With vdW-DF-cx, we obtain for AlBNSb in Cm (-2.25% uniaxial strain along [010]) an electronic density of states near the Fermi level (within about 0.2 eV) of 0.312 states/eV per atom.

Calculations on CuZn2GaSe4 in R3m, #160 (under biaxial strain of +2% in the (0001) plane, other dimensions fixed) with DFT-r2SCAN yield an electronic density of states near the Fermi level (within about 0.2 eV) of 0.258 states/eV per atom, an E(ε) − E(0) of 8.180 meV/atom and a mean in-plane stress σ∥ (positive = tensile) of 2.734 GPa.

With PW91, we obtain for LaFeGe in P-62m, #189 (same cell size and shape as ScFeGe) an electronic density of states near the Fermi level (within about 0.2 eV) of 1.189 states/eV per atom, a near-EF spin polarization of -51.71 % and a largest on-site spin moment of 1.145 μ_B.

Calculations on IrNiSi in F-43m, #216 with WC yield an electronic density of states near the Fermi level (within about 0.2 eV) of 0.879 states/eV per atom and a mean Fermi speed of 3.382 10⁵ m/s.

Calculations on AuGaTe2 in P4/nmm with PBE+D3(BJ) (remark: doubtful) yield an electronic density of states near the Fermi level (within about 0.2 eV) of 0.373 states/eV per atom.

With DFT-PBE, we obtain for manganese (Mn) in Im-3m, #229 (remark: not the ground state) an electronic density of states near the Fermi level (within about 0.2 eV) of 2.057 states/eV per atom, a mean Fermi speed of 2.616 10⁵ m/s, a near-EF spin polarization of 52.02 %, a c12 of 241.8 GPa, a c44 of 140.1 GPa and a largest on-site spin moment of 0.812 μ_B. In the lab, Mn (I-43m) shows an ordered moment of 1.9 μB (for Mn).

With DFT (LDA), we obtain for fcc lead (at 1 gigapascals) an electronic density of states near the Fermi level (within about 0.2 eV) of 0.486 states/eV per atom, a mean Fermi speed of 14.38 10⁵ m/s, an orientationally averaged unscreened plasma frequency of 9.586 eV and a (ρλ)_avg over directions of 7.881 10⁻¹⁶ Ω m². Experimentally, Pb (Fm-3m) at ambient pressure has a plasma energy of 7.36 eV (from a Drude fit to permittivity).

With DFT (LDA), we obtain for auricupride (AuCu3) an electronic density of states near the Fermi level (within about 0.2 eV) of 0.279 states/eV per atom.

Calculations on rock-salt titanium nitride with optB88-vdW yield an electronic density of states near the Fermi level (within about 0.2 eV) of 0.431 states/eV per atom and a mean Fermi speed of 6.874 10⁵ m/s.

Calculations on InGe in F-43m, #216 with DFT (LDA) yield an electronic density of states near the Fermi level (within about 0.2 eV) of 0.634 states/eV per atom, a mean Fermi speed of 7.280 10⁵ m/s, a c11 of 46.04 GPa, a c12 of 49.64 GPa and a c44 of -0.05 GPa.

Calculations on Fe2Co3PdNi2 in Pmm2, #25 with TPSS yield an electronic density of states near the Fermi level (within about 0.2 eV) of 0.723 states/eV per atom, a near-EF spin polarization of -57.78 % and a largest on-site spin moment of 2.866 μ_B.

Calculations on RhAl2 in P4/mmm, #123 with revPBE yield an electronic density of states near the Fermi level (within about 0.2 eV) of 0.428 states/eV per atom, a mean Fermi speed of 7.067 10⁵ m/s, a VRH shear modulus G of 62.40 GPa, a modulus of elasticity (Hill average) of 160.0 GPa, a c11 of 238.5 GPa and a c12 of 31.42 GPa.

Calculations on VNbCN in P4/mmm (+2.4% biaxial strain in the (001) plane) with RPBE yield an electronic density of states near the Fermi level (within about 0.2 eV) of 0.620 states/eV per atom and a mean Fermi speed of 5.025 10⁵ m/s.

Calculations on WGeSi in I4mm, #107 ((001)-plane biaxial strain: +3%) with DFT-PBE yield an electronic density of states near the Fermi level (within about 0.2 eV) of 0.145 states/eV per atom, an E(ε) − E(0) of 34.07 meV/atom and a mean in-plane stress σ∥ (positive = tensile) of 11.85 GPa.

Calculations on CoPtAgAl in F-43m, #216 (same cell size and shape as RuPtAgAl) with AM05 yield an electronic density of states near the Fermi level (within about 0.2 eV) of 0.992 states/eV per atom, a mean Fermi speed of 2.985 10⁵ m/s, a near-EF spin polarization of -51.21 % and a largest on-site spin moment of 0.969 μ_B.

With DFT-r2SCAN, we obtain for ordered Hf0.5Zr0.5N in Pmmn, #59 an electronic density of states near the Fermi level (within about 0.2 eV) of 0.222 states/eV per atom.

Calculations on NiCu2AuSn2 in I4mm, #107 with LAK yield an electronic density of states near the Fermi level (within about 0.2 eV) of 0.332 states/eV per atom.

With DFT-PBE, we obtain for alpha-MnTe in P63/mmc (-3% biaxial strain in the (0001) plane) (remark: doubtful) an electronic density of states near the Fermi level (within about 0.2 eV) of 0.104 states/eV per atom.

With WC, we obtain for KFe2BiAs in I4mm, #107 (under biaxial strain of +2.25% in the (100) plane, other dimensions fixed) an electronic density of states near the Fermi level (within about 0.2 eV) of 0.478 states/eV per atom, a near-EF spin polarization of 13.25 %, a largest on-site spin moment of 2.098 μ_B, an E(ε) − E(0) of 5.856 meV/atom and a mean in-plane stress σ∥ (positive = tensile) of 1.777 GPa.

Calculations on TaWC2 in C2/m, #12 with WC yield an electronic density of states near the Fermi level (within about 0.2 eV) of 0.345 states/eV per atom.

Calculations on BaGd in Pm-3m, #221 with DFT (LDA) (remark: doubtful) yield an electronic density of states near the Fermi level (within about 0.2 eV) of 3.346 states/eV per atom and a near-EF spin polarization of -46.28 %.

With DFT-r2SCAN, we obtain for CrMnPAs in P3m1, #156 an electronic density of states near the Fermi level (within about 0.2 eV) of 0.488 states/eV per atom, a mean Fermi speed of 3.905 10⁵ m/s, a near-EF spin polarization of 12.81 % and a largest on-site spin moment of 2.919 μ_B.

Calculations on NaCu2 in Fd-3m, #227 with DFT-r2SCAN yield an electronic density of states near the Fermi level (within about 0.2 eV) of 0.269 states/eV per atom, a VRH shear modulus G of 36.58 GPa, a modulus of elasticity (Hill average) of 93.46 GPa, a c11 of 112.3 GPa, a c12 of 48.78 GPa and a c44 of 40.19 GPa.

Calculations on MgAl2CGe in P3m1, #156 (-2.4% [0001] uniaxial strain) with SCAN yield an electronic density of states near the Fermi level (within about 0.2 eV) of 0.111 states/eV per atom.